Computed values

VPd₇ in I4/mmm, tetragonal, +2% uniaxial deformation along [110], cell otherwise fixed
functional: DFT-PBEsol
lowest ω_opt(Γ) (< 0 if imaginary): 92.84 cm^-1

InSb₃SeTe₅ in R3m, rhombohedral
functional: DFT-PBEsol
remark: doubtful: it includes the strain energy of another functional's geometry
ΔEf: -0.2 eV atom⁻¹

V₃S₃SeTe₂ in Cm, monoclinic
functional: TASK
maximum local spin moment: 1.338 μB

LiNbO₂ in P6₃/mmc, hexagonal
functional: DFT-HSE06
calculated band gap Eg: 2.4 eV

TaPd2Pt in P4/mmm
functional: DFT-PBEsol
remark: without LO-TO splitting
ω_max(Γ): 203 cm^-1

Ga₂Al₃P₄As in Imm2, orthorhombic
functional: GFN1-xTB (tight binding)
volume: 22 A^3/atom

Au₅Cd in P6̄2m, hexagonal
functional: DFT-PBEsol
room-temperature resistivity: 4 μΩ-cm

Fe₄Co₅ in I4/mmm, tetragonal, in the Fe₄Pd₅ lattice
functional: EAM (force field)
remark: without LO-TO splitting
ω_max(Γ): 172 cm^-1

LaAuZn₂Sn in I4mm, tetragonal
functional: DFT-r2SCAN
volume: 22 A^3/atom

delafossite AgGaO₂ in R3̄m, rhombohedral, under 10 GPa
functional: DFT-PBEsol
calculated smallest valence-to-conduction band gap at the same k-point: 2.071 eV
expt.: AgGaO2 (β, Pna21) at ambient pressure: band gap = 2.1 eV

Sr2LaAgF8 in I4/mmm
functional: DFT-PBEsol
Hill shear modulus: 26.42 GPa
Young's modulus (Voigt–Reuss–Hill average): 70.67 GPa
elastic modulus C11: 108.4 GPa
elastic modulus C12: 52.28 GPa
elastic modulus C13: 51.95 GPa

Nb₄Pt in Fmmm, orthorhombic
functional: r²SCAN+rVV10
N(E) within ~0.2 eV of EF: 1.019 states/eV per atom

Cu2ZnSnS4 in I-4, -4.5% uniaxial strain along [001], other dimensions held
functional: vdW-DF-cx
E_strained − E_unstrained: 12.69 meV atom⁻¹
uniaxial stress σ (positive in tension): -4.619 GPa

LaAgGa₂Al in I4̄m2, tetragonal
functional: DFT-r2SCAN
elastic modulus C33: 148.0 GPa
elastic modulus C44: 63.27 GPa
VRH Poisson's ratio: 0.236
polycrystalline longitudinal sound velocity: 4.806 km/s
isotropic aggregate VS: 2.824 km/s
Debye temperature derived from elastic moduli: 340.8 K

LiMg₃La₂Pd₄ in C222, orthorhombic
functional: optB88-vdW
ΔEf: -0.7 eV atom⁻¹

Hg₂Be₄S₃Se₃ in P3m1, trigonal
functional: DFT-r2SCAN
lattice constant a: 3.755 Å
lattice parameter c: 18.98 Å
crystal density: 5.522 g/cm3
mean nearest-neighbour (NN) spacing: 2.199 Å

CsCdBi in P4/nmm, tetragonal, +1.8% shear, axes [100] and [001]
functional: BEEF-vdW
N(E) within ~0.2 eV of EF: 0.138 states/eV per atom

Na₂HgSnCl₆ in R3, rhombohedral
functional: DFT (LDA)
effective mass of electrons: 0.80 m_0

TiW3 in Immm
functional: DFT-r2SCAN
crystal density: 15.71 g/cm3
mean nearest-neighbour (NN) spacing: 2.712 Å
lattice constant a: 3.157 Å
b-axis lattice constant: 4.453 Å
lattice parameter c: 9.014 Å
avg. 1NN shell distance (W site): 2.877 Å

GaAl₂N₃ in P3m1, trigonal
functional: DFT-PBEsol
volume: 11 A^3/atom

Al₃B₂NAs₄ in R3m, rhombohedral
functional: DFT-r2SCAN
remark: without LO-TO splitting
ω_max(Γ): 694 cm^-1

Zn₆S₅Te in P3m1, trigonal
functional: DFT-PBEsol
volume: 21 A^3/atom

CaLa₂Li₃ in P4/mmm, tetragonal
functional: BEEF-vdW
N(E) within ~0.2 eV of EF: 1.383 states/eV per atom

CN in Pnnm, orthorhombic, -0.5% uniaxial deformation along [010]
functional: MACE-MPA-0+D3(BJ) (machine-learned potential)
remark: without LO-TO splitting
ω_max(Γ): 1176 cm^-1
expt.: unstrained CN (Pbca): highest zone-centre phonon = 2340 cm⁻¹ (20 K, Raman spectroscopy)